DFT results

Formula; Space group; Case; Method; Remark; Result; experimental value
brannerite-type ZnV2O6; -; (100) surface plane; r2SCAN+rVV10; -; surface energy 0.91 J/m²; -
C-doped GaN; -; -; HSE06 level and multiphonon plus radiative capture, with detailed balance; -; DLTS peak temperature 420 K; -
BaCu2O2; I4_1/amd, no. 141; face: (0 0 1); r2SCAN, with faces that a learned potential relaxed and DFT didn't; -; formation energy of a 5 nm particle, from slabs that a learned potential relaxed and DFT didn't -1.381 eV per atom; -
Ca2PN3; Cmce, no. 64; -; r²SCAN; -; formation energy -1.33 eV per atom; -
Ge incorporated in Si(001) at ε = −4% under H exposure with Δμ(H) = −0.148 eV; -; -; r²SCAN; -; "surface energy 0.426 J/m²; clearing potential -1.02 eV; distance to a phase boundary 0.046 eV; segregation energy -0.0171 eV"; -
SrS2; I4/mcm, no. 140; -; r2SCAN+rVV10; -; magnetic moment 0.00 μB per atom; -
PdAuSn2; Pnnm; -; r²SCAN; -; volume 21.4 Å³ per atom; -
Tl2Zn3Te4; C222; -; r2SCAN+rVV10; -; volume 29.5 Å³ per atom; -
diamond NV⁻ (back-site Si, ¹³C abundance 0.53%, ²⁹Si abundance 10%) at strain ε = (+0.1, +0.1, 0)%; -; -; r2SCAN hyperfine tensors; -; nuclear memories per centre 0.302; -
Rb3Cu8S6; C2/m, no. 12; (100) surface plane; PBE; -; surface energy 0.19 J/m²; -
Cd(IO3)2; C2/c; -; r2SCAN+rVV10; -; volume 14.2 Å³ per atom; Cd(IO3)2 (P212121): volume 15.86 Å³/atom (diffraction)
Be2GaAsTe2; Imm2; (010) surface; r2SCAN+rVV10; -; surface energy 0.50 J/m²; -
LiBaIn2I5; Cmc2_1, no. 36; -; r2SCAN+rVV10; -; "density 4.86 g/cm³; cohesive energy 3.01 eV/atom"; -
InSnF3; P4/nmm, no. 129; -; optB86b-vdW; -; energy above competing phases 41 meV/atom; -
RhVO4; Pnma; -; LDA; -; volume 11.6 Å³ per atom; -
Ca2DySi3; Cmcm; -; r²SCAN; -; "density 3.96 g/cm³; states at Fermi level 0.284 per eV per atom"; -
Ir(111) with a top layer of Pd3Pt (temp. 25 °C, pressure 1 Pa); -; -; VASP (RPBE); -; "lowest exchange energy with the second layer 0.57 eV; barrier of O + H 1.05 eV; barrier of OH + H 0.77 eV; log10 of the cleaning time in seconds 4.24"; -
0.5 um InP (dopant conc. 3E+16 cm-3); -; -; PBE phonon scattering with HSE06-matched bands in an energy-diffusion equation; -; electrons' drift velocity at breakdown 0.538 10⁷ cm/s; -
L12 Cu3Au; Pm-3m, no. 221; -; PBE; -; magnetic moment 0.00 μB per atom; -
KSb4O6I; P6/mmm, no. 191; (11-20) surface plane; r2SCAN+rVV10; -; surface energy 0.14 J/m²; -
Lu2HgS4; P-1, no. 2; -; r²SCAN; -; "density 6.28 g/cm³; energy above competing phases 32 meV/atom; cohesive energy 4.69 eV/atom"; -
Be4GaAsTe4; Pmn2_1, no. 31; -; HSE06; -; computed band gap 2.42 eV; -
SnS, doped with 10^19 cm⁻³ Li, grown at 450 °C with anion share 1 and 10^−2.5 bar of hydrogen, annealed at 275 °C; -; -; VASP (PBEsol with hybrid band edges); "hydrogen from H2 or its compound with the anion, whichever gives it the lower chemical potential; in holes, at the solubility limit"; log10 of the doping limit per cm³ 19.88; -
Cs2AgInCl6 double perovskite; -; -; r2SCAN+rVV10; -; magnetic moment 0.00 μB per atom; -
Si with 20% Ge, doped with 10^19.15 cm⁻³ Ga, grown at 700 °C; -; -; HSE with exchange set by host (25% Si, 33% Ge); -; "log10 of the holes per cm³ 19.15; acceptor level 0.0430 eV; supersaturation -0.0819 eV"; -
Re47In; P-62m, no. 189; -; r²SCAN; -; computed band gap 0.00 eV; -
Cu3FeSe4; P-43m, no. 215; -; r²SCAN; -; "density 5.53 g/cm³; cohesive energy 3.60 eV/atom; states at Fermi level 0.38 per eV per atom"; -
Pt2IrGa; P4/nmm, no. 129; (001) surface plane; r²SCAN; -; work function 5.33 eV; -
ottemannite Sn2S3; -; (001) surface plane; HSE06, with the vacuum from r2SCAN+rVV10; -; "ionisation energy by HSE06 5.37 eV; electron affinity by HSE06 at the most stable face 4.34 eV"; Sn2S3 (Pnma): ionisation energy 4.66 eV (single crystal, 300 K, XPS), electron affinity 3.56 eV (single crystal, 300 K, XPS and IPES)
TmNi4In; F-43m, no. 216; -; r²SCAN; 4f moments left out; magnetic moment 0.00 μB per atom; -
Rb3Cd2Br2F5; I4/mmm, no. 139; -; HSE06; -; computed least direct gap 4.49 eV; -
ReRh2Pt; P4mm, no. 99; -; r²SCAN; -; "density 17.03 g/cm³; cohesive energy 6.14 eV/atom; states at Fermi level 0.936 per eV per atom"; -